First-principles data

SevenNet-l3i5 (machine-learned potential) gives Li2Pd3SO8 (R-3m) a volume of 11.6 Å³/atom.

LAK gives Ge2ZnO3 (C2/m, No. 12) a volume of 14.1 Å³/atom.

optB88-vdW predicts that PtAgCuAl (Pmmm, No. 47) (-1.6% uniaxial strain along [010]) has a volume of 14.8 Å³/atom.

GFN1-xTB (tight binding) predicts that SnGe13 (Cm, No. 8) (-3% biaxial strain in the (010) plane) has a volume of 24.1 Å³/atom.

PBEsol predicts that C16 Zr2Ni (+3% biaxial strain in the (100) plane) has a volume of 18.1 Å³/atom. Experiment gives unstrained Zr2Ni (I4/mcm) a volume of 18.47 Å³/atom (diffraction).

AM05+U gives GdYN2 (P-6m2) (at 10 GPa) a volume of 16.2 Å³/atom.

PET-OMat-S (machine-learned potential) gives ordered Zr0.4Hf0.6N (I4/mmm, No. 139) a volume of 11.8 Å³/atom.

rSCAN gives NbO2F (P4/mmm) a volume of 15.1 Å³/atom.

SevenNet-l3i5 (machine-learned potential) predicts that L12 PtFe3 has a volume of 13.1 Å³/atom. In experiments on it, the volume is 14.49 Å³/atom (diffraction).

PET-MAD-S 1.6 (machine-learned potential) gives Ti2MoIrSi4 (Pm, No. 6) (-4.5% biaxial strain in the (001) plane) a volume of 14.0 Å³/atom.

PBE predicts that NbSiC2 (P6_3mc, No. 186) (at 16 GPa) has a volume of 11.6 Å³/atom.

SevenNet-l3i5 (machine-learned potential) predicts that FeCo3Si4 (R3, No. 146) has a volume of 10.9 Å³/atom.

r²SCAN predicts that PbMgSSe (P4/mmm, No. 123) has a volume of 24.2 Å³/atom.

rigid-ion Morse (force field) predicts that Zr6TiGeO16 (C2) has a volume of 11.4 Å³/atom.

MACE-MPA-0 (machine-learned potential) gives B2 NiAl (Pm-3m, No. 221) (+1.5% biaxial strain in the (001) plane) a volume of 12.1 Å³/atom. When unstrained NiAl (Pm-3m) is measured, the volume is 11.96 Å³/atom (diffraction).

PBE predicts that CaLaLi4Ge4 (C2/m, No. 12) has a volume of 20.4 Å³/atom.

PBE gives LiCuCl2 (R-3m, No. 166) a volume of 17.1 Å³/atom.

PET-OMat-S (machine-learned potential) predicts that CrCdSTe (P3m1, No. 156) (-0.5% uniaxial strain along [1-100]) has a volume of 22.2 Å³/atom.

SevenNet-l3i5+D3(BJ) (machine-learned potential) gives InAlO3 (R32, No. 155) (-1% biaxial strain in the (10-10) plane) a volume of 10.6 Å³/atom.

rSCAN predicts that ordered In0.4Ga0.2Al0.4Sb (Cm, No. 8) has a volume of 31.6 Å³/atom.

PBE gives Heusler Co2MnGa (Fm-3m) (+0.75% uniaxial strain along [110]) a volume of 11.7 Å³/atom.

MACE-MPA-0 (machine-learned potential) gives ordered In0.5GaAl0.5O3 (R3, No. 146) a volume of 10.4 Å³/atom.

PBE gives Zn3Ge2 (P4/mbm) a volume of 18.2 Å³/atom.

MACE-MPA-0 (machine-learned potential) predicts that ordered Ga0.5Al0.5N (P4/mmm, No. 123) has a volume of 9.1 Å³/atom.

PET-OMAD-S (machine-learned potential) gives Sn3Si (P-4m2) (+1.6% uniaxial strain along [110]) a volume of 30.8 Å³/atom.

r²SCAN gives ordered Ba0.5Sr0.5Hf0.5Zr0.5O3 (P4/nmm, No. 129) a volume of 14.4 Å³/atom.

RPBE gives ordered Cd0.5Zn0.5S0.75Se0.25 (Pm, No. 6) a volume of 24.6 Å³/atom.

PET-OMat-S (machine-learned potential) predicts that Co2NiSi6 (P-3m1, No. 164) (-1.5% biaxial strain in the (0001) plane) has a volume of 12.7 Å³/atom.

SevenNet-0 (machine-learned potential) gives Co3Ni2Cu3Al8 (Pmm2, No. 25) (at 10 GPa) a volume of 11.7 Å³/atom.

LDA gives GaAlNP (P3m1) (-3% biaxial strain in the (10-10) plane) a volume of 14.7 Å³/atom.

PBE gives rock-salt YBi (Fm-3m) a volume of 31.7 Å³/atom.

LDA gives rhombohedral graphite (C) (R-3m) (-1% biaxial strain in the (0001) plane) a volume of 8.2 Å³/atom. In the lab, unstrained C (R-3m) shows a volume of 8.74 Å³/atom (diffraction).